{"formula": "AlGaN2", "sg": "P3m1", "case": "+2.4% strain along the [0001] axis, no transverse cell relaxation", "xc": "SCAN", "harmonic mean of the directional hole effective masses [m_e]": 0.576, "energy relative to the unstrained structure [meV atom⁻¹]": 7.884, "stress along the uniaxial loading direction (positive for tension) [GPa]": 9.857}
{"formula": "Ba2ScAgO4", "sg": "P4/mmm", "xc": "PBEsol", "harmonic mean of the directional hole effective masses [m_e]": 0.868, "Voigt–Reuss–Hill shear modulus [GPa]": 35.22, "Young's modulus E in the Hill approximation [GPa]": 93.74, "elastic stiffness coefficient c11 [GPa]": 173.9, "elastic stiffness coefficient c12 [GPa]": 50.79}
{"formula": "Cs4Na2SbP", "sg": "P-6m2", "xc": "PBEsol+D3(BJ)", "harmonic mean of the directional hole effective masses [m_e]": 2.230}
{"formula": "NiAg2Mn2O6", "sg": "R3", "case": "at 2 GPa", "xc": "r2SCAN", "remark": "doubtful", "harmonic mean of the directional hole effective masses [m_e]": 4.890}
{"formula": "C5FeO5", "sg": "C2/c", "case": "+2.4% biaxial strain in the (100) plane", "xc": "r2SCAN+rVV10", "remark": "doubtful", "harmonic mean of the directional hole effective masses [m_e]": 6.455}
{"formula": "Fr2KAlCl6", "sg": "Fm-3m", "xc": "AK13", "remark": "doubtful", "harmonic mean of the directional hole effective masses [m_e]": 5.461}
{"formula": "SnF4", "sg": "C2/c", "case": "at 3 GPa", "xc": "rVV10", "remark": "doubtful", "harmonic mean of the directional hole effective masses [m_e]": 2.573}
{"formula": "Sn2SeTe", "case": "sheet, biaxial in-plane strain ε = +1%", "xc": "LDA", "harmonic mean of the directional hole effective masses [m_e]": 0.247}
{"formula": "AlAsSiS", "sg": "P3m1", "case": "(0001) plane strained biaxially by +0.5%", "xc": "optB88-vdW", "harmonic mean of the directional hole effective masses [m_e]": 0.528}
{"formula": "ZnGa2SnO6", "sg": "R3", "case": "+2% uniaxial strain along [11-20]", "xc": "r2SCAN", "harmonic mean of the directional hole effective masses [m_e]": 1.972, "energy relative to the unstrained structure [meV atom⁻¹]": 3.229, "stress along the uniaxial loading direction (positive for tension) [GPa]": 4.865}
{"formula": "C5H4N2O3Se2", "sg": "P-1", "xc": "HSE06+D3", "remark": "doubtful", "harmonic mean of the directional hole effective masses [m_e]": 2.983}
{"formula": "Li2BaGeSTeSe2", "sg": "Cm", "xc": "PBEsol", "harmonic mean of the directional hole effective masses [m_e]": 0.673}
{"formula": "CBrN", "sg": "Imm2", "xc": "GLLB-SC", "harmonic mean of the directional hole effective masses [m_e]": 1.745}
{"formula": "Ag2Al2STe3", "sg": "P1", "case": "ordered P1 structure with 42% unlike-atom pairs", "xc": "PBEsol", "harmonic mean of the directional hole effective masses [m_e]": 0.295, "energy relative to the ordered C2 structure [meV atom⁻¹]": 7.503}
{"formula": "2H-WTe2", "case": "at 4 GPa", "xc": "LDA", "harmonic mean of the directional hole effective masses [m_e]": 1.225, "median of the energy distribution of optical transitions [eV]": 3.306}
{"formula": "Tl5Br4I", "sg": "C2/m", "case": "(001) plane strained biaxially by -1.5%", "xc": "r2SCAN", "harmonic mean of the directional hole effective masses [m_e]": 0.421, "energy relative to the unstrained structure [meV atom⁻¹]": 1.233, "half-trace of the in-plane stress tensor (compression negative) [GPa]": -0.322}
{"formula": "M'-YTaO4", "sg": "P2/c", "xc": "AM05", "harmonic mean of the directional hole effective masses [m_e]": 1.921}
{"formula": "Al4B2N4AsP", "sg": "Cm", "xc": "PBEsol", "harmonic mean of the directional hole effective masses [m_e]": 0.394, "Voigt–Reuss–Hill shear modulus [GPa]": 98.68, "Young's modulus E in the Hill approximation [GPa]": 249.2, "Poisson's ratio νH in the Hill approximation": 0.263, "Vickers hardness HV from an empirical formula [GPa]": 14.90}
{"formula": "C4H4I2HgN2", "sg": "C2/c", "case": "lattice parameters set to C4H4Br2HgN2 values", "xc": "r2SCAN+D3(BJ)", "harmonic mean of the directional hole effective masses [m_e]": 0.447}
{"formula": "CdTe", "sg": "P4_2/mnm", "case": "sheared by +3.38% between the [001] and [110] axes", "experiment": "unstrained CdTe (F-43m): hole mass 0.72 m_e", "xc": "r2SCAN", "harmonic mean of the directional hole effective masses [m_e]": 0.286, "energy relative to the unstrained structure [meV atom⁻¹]": 1.379, "shear component of the stress tensor [GPa]": 0.353}
{"formula": "Fr4MgP2", "sg": "R-3m", "xc": "r2SCAN", "harmonic mean of the directional hole effective masses [m_e]": 1.354, "Voigt–Reuss–Hill shear modulus [GPa]": 4.95, "Young's modulus E in the Hill approximation [GPa]": 13.10, "elastic stiffness coefficient c11 [GPa]": 20.35, "elastic stiffness coefficient c12 [GPa]": 8.53}
{"formula": "Cu6SnMoS8", "sg": "F-43m", "case": "at 2 GPa", "xc": "PBEsol", "harmonic mean of the directional hole effective masses [m_e]": 0.380}
{"formula": "Bi2O2Se", "sg": "I4/mmm", "case": "uniaxial strain ε = +1.5% along [100]", "experiment": "unstrained Bi2O2Se (I4/mmm): hole mass 0.3 m_e (single crystal, transverse, ARPES)", "xc": "LAK", "harmonic mean of the directional hole effective masses [m_e]": 0.563, "energy relative to the unstrained structure [meV atom⁻¹]": 1.588, "stress along the uniaxial loading direction (positive for tension) [GPa]": 1.822}
{"formula": "Sr2GeS3", "sg": "C2/c", "case": "on the lattice of Sr2SnS3", "xc": "HSE06", "harmonic mean of the directional hole effective masses [m_e]": 1.522}
{"formula": "RbLi2BrCl2", "sg": "Immm", "xc": "r2SCAN", "remark": "doubtful", "harmonic mean of the directional hole effective masses [m_e]": 1.542}
{"formula": "K3Na2AuO2Te", "sg": "P-4m2", "case": "(001)-plane biaxial strain: +2%, cell clamped out of plane", "xc": "r2SCAN", "harmonic mean of the directional hole effective masses [m_e]": 1.678, "energy relative to the unstrained structure [meV atom⁻¹]": 3.924, "half-trace of the in-plane stress tensor (compression negative) [GPa]": 1.114}
{"formula": "Na2Ta2Se3S", "sg": "P3m1", "case": "(0001) plane strained biaxially by -1%", "xc": "MGGAC", "harmonic mean of the directional hole effective masses [m_e]": 0.654}
{"formula": "C8O4Se2", "sg": "Pca2_1", "xc": "TASK", "harmonic mean of the directional hole effective masses [m_e]": 1.849}
{"formula": "C8H2Cl4O4", "sg": "C2/m", "case": "at 3 GPa", "xc": "r2SCAN+rVV10", "remark": "doubtful", "harmonic mean of the directional hole effective masses [m_e]": 3.597}
{"formula": "Cs2SiH6", "sg": "Fm-3m", "case": "+2% uniaxial strain along [001], other dimensions held", "xc": "r2SCAN", "remark": "doubtful", "harmonic mean of the directional hole effective masses [m_e]": 1.988}
{"formula": "Y2ScInN4", "sg": "Fmmm", "xc": "r2SCAN", "remark": "doubtful", "harmonic mean of the directional hole effective masses [m_e]": 0.445}
{"formula": "C10H4Cl2N4Se4", "sg": "P21/c", "case": "on the lattice of C10H4Cl2N4S4", "xc": "r2SCAN+D3(BJ)", "harmonic mean of the directional hole effective masses [m_e]": 1.722}